{"formula": "Ru₂CoNiAl₄", "sg": "P4mm, #99", "xc": "r2SCAN", "volume per atom [Å3/atom]": 12.5}
{"formula": "Co₃In₂B₂", "sg": "Cmmm, #65", "xc": "HSE06", "remark": "doubtful", "volume per atom [Å3/atom]": 12.1}
{"formula": "C₂H₆Cd", "sg": "P2₁/c, #14", "xc": "HSE06+D3(BJ)", "volume per atom [Å3/atom]": 10.5}
{"formula": "Sc2CI2", "sg": "R-3m", "case": "started as C2/m", "xc": "r²SCAN+D3(BJ)", "volume per atom [Å3/atom]": 23.2}
{"formula": "Co6NiTa2Sn2", "sg": "P3m1", "xc": "MACE-MPA-0 (machine-learned potential)", "volume per atom [Å3/atom]": 14.0}
{"formula": "delafossite silver aluminium oxide", "sg": "R3̄m, #166", "case": "-0.8% uniaxial strain along [1-100]", "xc": "MACE-MPA-0 (machine-learned potential)", "volume per atom [Å3/atom]": 11.5, "expt.": "unstrained AgAlO2 (P63/mmc): volume = 11.09 Å³/atom (diffraction)"}
{"formula": "YPd₂Sb", "sg": "P6₃/mmc, #194", "xc": "MS0", "volume per atom [Å3/atom]": 19.9}
{"formula": "MgGeS2", "sg": "P4/mmm", "xc": "GAM", "volume per atom [Å3/atom]": 19.8}
{"formula": "K₂Au₂TiSe₄", "sg": "C222, #21", "xc": "PBEsol", "volume per atom [Å3/atom]": 26.1}
{"formula": "Ti₃Nb₃Ge₄", "sg": "Amm2, #38", "case": "-2% biaxial strain in the (001) plane", "xc": "SevenNet-l3i5 (machine-learned potential)", "volume per atom [Å3/atom]": 16.4}
{"formula": "ScHfGa₄", "sg": "F4̄3m, #216", "xc": "PET-OMAD-S (machine-learned potential)", "volume per atom [Å3/atom]": 16.6}
{"formula": "GaAl₄N₅", "sg": "Imm2, #44", "xc": "PET-OMAD-S (machine-learned potential)", "volume per atom [Å3/atom]": 10.7}
{"formula": "C6N4", "sg": "P21/c", "case": "at 2 GPa", "xc": "r²SCAN+D3(BJ)", "volume per atom [Å3/atom]": 13.2}
{"formula": "Ca₂LaTaO₆", "sg": "R3̄, #148", "xc": "SevenNet-l3i5 (machine-learned potential)", "volume per atom [Å3/atom]": 14.8}
{"formula": "Hf₂MoWO₁₀", "sg": "Pm, #6", "case": "+1% biaxial strain in the (001) plane", "xc": "MACE-MPA-0 (machine-learned potential)", "volume per atom [Å3/atom]": 13.7}
{"formula": "Mg₂PbCl₆", "sg": "P3̄1m, #162", "xc": "PBEsol", "volume per atom [Å3/atom]": 24.6}